Computed values

ScTaIr2 (Cmmm) by r²SCAN+SOC (remark: doubtful: it includes the strain energy of another functional's geometry) -> enthalpy of formation -0.80 eV atom⁻¹
scandium indium aluminum nitride Sc3In2Al2N7 (R-3m, No. 166) by DFT-r2SCAN -> effective mass of electrons 0.46 m_0
KO2Cl (C2/c, No. 15) by DFT (LDA) (remark: doubtful: it includes the strain energy of another functional's geometry) -> enthalpy of formation -0.97 eV atom⁻¹
intermetallic LiPd2Sn (Fm-3m, No. 225) by optB86b-vdW -> lowest zone-centre optic mode frequency (negative when imaginary) 116.8 cm⁻¹
intermetallic La2Cu4Zn3Hg (C222, No. 21) by DFT-r2SCAN -> near-Fermi-level density of states (DOS, window half-width ≈ 0.4 eV) 0.602 states/eV per atom, shear modulus (VRH average) 14.45 GPa, isotropic Young's modulus in the Voigt–Reuss–Hill (VRH) scheme 40.93 GPa, max. Γ phonon freq. (computed cell) 204.3 cm⁻¹, polycrystalline Poisson's ratio ν (Hill average) 0.417, polycrystalline longitudinal sound velocity 3.515 km/s
Sc2Te (I4/mmm), +3% biaxial strain in the (001) plane, other dimensions held by DFT-r2SCAN -> average nearest-neighbor distance ⟨d_NN⟩ 2.978 Å, smallest first-neighbour distance of scandium 2.970 Å, longest center-to-vertex distance in the Sc coordination polyhedron 3.067 Å
intermetallic Sr2Pd (Fm-3m, No. 225) by MS2 (remark: doubtful: it includes the strain energy of another functional's geometry) -> enthalpy of formation -0.30 eV atom⁻¹
intermetallic Cd4Co (I4/m, No. 87), (001)-plane biaxial strain: +1.5% by DFT-PBEsol (remark: without LO-TO splitting) -> highest phonon wavenumber at q = 0 (without LO–TO splitting) 205 cm⁻¹
potassium magnesium cadmium arsenide KMg2Cd2As3 (R-3m, No. 166) by DFT-r2SCAN -> theoretical energy band gap 0.61 eV
ZrNbGe2As2 (P4mm, No. 99), in the unit cell of HfZrGe2As2 by DFT-r2SCAN -> lowest zone-centre optic mode frequency (negative when imaginary) 89.08 cm⁻¹
In2TeSeH2 (P-6m2, No. 187) by PET-OMat-S (machine-learned potential) -> K_0 42 GPa
lutetium indium selenide LuInSe2 (R3m, No. 160), (0001)-plane biaxial strain: +1% by PET-MAD-S 1.6 (machine-learned potential) -> lowest zone-centre optic mode frequency (negative when imaginary) 41.71 cm⁻¹
gold bismuth oxide AuBi3O6 (P2/m, No. 10) by LAK (remark: doubtful: it includes the strain energy of another functional's geometry) -> enthalpy of formation -1.09 eV atom⁻¹
NICl (P-1) by r²SCAN+D3(BJ) -> atomic volume 31.6 Å^3/atom
intermetallic VRhSn (F-43m, No. 216) by DFT-PBEsol -> atomic volume 17.8 Å^3/atom
tin zirconium chloride SnZrCl6 (R-3, No. 148), +1.6% [0001] uniaxial strain, lateral dimensions fixed by DFT (LDA) -> theoretical energy band gap 2.28 eV
HgTl2SiSe4 (I-42m, No. 121), (100)-plane biaxial strain: -1.5% by DFT-HSE06 -> c-axis lattice parameter 6.684 Å, density 7.176 g/cc, average nearest-neighbor distance ⟨d_NN⟩ 2.602 Å, smallest first-neighbour distance of mercury 2.690 Å, longest center-to-vertex distance in the Hg coordination polyhedron 2.690 Å, strain component in the direction normal to (100) 1.288 %; vs measured: unstrained HgTl2SiSe4 (tetragonal, I-42m): a = 8.003, c = 6.688 Å, density 7.39 g/cm³ (X-ray density)
intermetallic Ba4Pt4ZnCd3 (Imm2, No. 44) by DFT-r2SCAN -> enthalpy of formation -0.68 eV atom⁻¹
AgAlSe2 (R-3m) by DFT-HSE06 -> theoretical direct band gap 2.235 eV; vs measured: AgAlSe2 (chalcopyrite, I-42d): band gap 2.55 eV
K2HgSnSe4 (I-42m), -3% biaxial strain in the (001) plane by DFT-HSE06 -> atomic volume 28.1 Å^3/atom; vs measured: unstrained K2HgSnSe4 (I-42m): volume 28.27 Å³/atom (diffraction)
Ca2Sr2Rb3CsAs4 (Fmm2, No. 42) by DFT-PBEsol -> effective mass of electrons 0.22 m_0
zirconium vanadium tungsten silicide ZrVWSi6 (Fmm2, No. 42) by HSE12s -> near-Fermi-level density of states (DOS, window half-width ≈ 0.2 eV) 0.202 states/eV per atom
rutile germanium oxide (P42/mnm, No. 136), +2% [001] uniaxial strain, lateral dimensions fixed by rigid-ion Morse (force field) -> elastic strain energy 6.425 meV atom⁻¹, σ (uniaxial, tension positive) 10.64 GPa
TiSnS2Se2 (P-3m1) by HSE06+D3(BJ) -> lowest zone-centre optic mode frequency (negative when imaginary) 32.91 cm⁻¹